{"formula": "PbMgF6", "sg": "R-3", "xc": "HSE", "calculated VBM–CBM gap [eV]": 5.45}
{"formula": "rock-salt LaSb", "sg": "Fm-3m", "xc": "r²SCAN", "calculated density [g/cm3]": 6.12, "E_compound − E_competing phases [meV atom⁻¹]": -291, "cohesive energy of the solid [eV/atom]": 4.77, "N(E_F) [per eV per atom]": 0.06, "observed": "cohesive energy = 913 kJ/mol (heats of formation)"}
{"formula": "Li3Ni4O7", "sg": "R3", "xc": "r²SCAN+U+rVV10", "spontaneous magnetization [T]": 0.10, "energy of the lowest non-ferromagnetic order relative to the ferromagnetic state [meV per magnetic atom]": -9}
{"formula": "Ce2PdIn8", "sg": "P4/mmm", "xc": "GGA-PBE", "incompressibility [GPa]": 58}
{"formula": "Fe5(OH)3F7", "sg": "Cm", "xc": "r²SCAN+U", "remark": "the magnetic order is undecided", "magnetization M [μB/atom]": 0.22}
{"formula": "AlCrF6", "sg": "R-3", "xc": "r²SCAN+U", "volume per atom [Å^3/atom]": 11.2}
{"formula": "Cs2NaSmCl6", "sg": "Fm-3m", "xc": "r²SCAN+rVV10", "calculated density [g/cm3]": 3.50, "E_compound − E_competing phases [meV atom⁻¹]": -22}
{"formula": "MnGeN2", "sg": "Pna21", "xc": "GGA-PBEsol", "magnetization M [μB/atom]": 0.00}
{"formula": "Ag5Re3O12", "sg": "P1", "case": "no spin", "xc": "r²SCAN", "E_f [eV/atom]": -1.19}
{"formula": "Li4BN2(N3)", "sg": "P4/mmm", "xc": "r²SCAN+rVV10", "ε_s": 5.8}
{"formula": "LuCdAl", "sg": "P63mc", "xc": "r²SCAN", "incompressibility [GPa]": 74}
{"formula": "Y2HfWO8", "sg": "C2", "xc": "r²SCANh", "calculated VBM–CBM gap [eV]": 4.06}
{"formula": "α′-Ga2S3", "sg": "Cc", "xc": "DD-r²SCANH with spin-orbit coupling", "calculated VBM–CBM gap [eV]": 3.49, "observed": "band gap = 3.4 eV"}
{"formula": "IrTeI", "sg": "P21/m", "xc": "r²SCAN+D3", "E_f [eV/atom]": -0.22}
{"formula": "A15 Mo3Al", "xc": "r²SCAN", "incompressibility [GPa]": 236}
{"formula": "Li2AgIn", "sg": "F-43m", "xc": "r²SCAN", "volume per atom [Å^3/atom]": 17.5, "observed": "volume = 17.74 Å³/atom (diffraction)"}